With r²SCAN+D3(BJ), we obtain for NaCd2GaS4 (I-42m) a static permittivity of 8.1.
With PBEsol, we obtain for ordered Sr0.5Ca0.5O (R-3m) (under biaxial strain of -4.5% in the (11-20) plane) an energy relative to the unstrained cell of 45.23 meV/atom and a mean in-plane stress, positive in tension of -10.98 GPa.
Calculations on NaMgZnBO3Br2 (R3) with HSE06 (remark: without LO-TO splitting) yield a top optical phonon of 1299 cm⁻¹.
With PBE0, we obtain for ordered In0.4Ga0.6As0.8Sb0.2 (R3m) a calculated smallest direct gap of 0.705 eV.
With MACE-MPA-0 (machine-learned potential), we obtain for In2O3 (Pnma) a volume of 12.5 Å³ per atom. Experiment gives In2O3 (R-3c) a volume of 12.61 Å³/atom (diffraction).
Calculations on NaAgBr2 (R-3m) with PET-OMat-S (machine-learned potential) yield a volume of 26.2 Å³ per atom.
Calculations on Ti2AlC MAX phase (P63/mmc) with PET-OMat-S (machine-learned potential) yield an energy of formation of -0.74 eV per atom.
With r²SCAN, we obtain for RbK2InCl4 (P2/m) a volume of 32.7 Å³ per atom.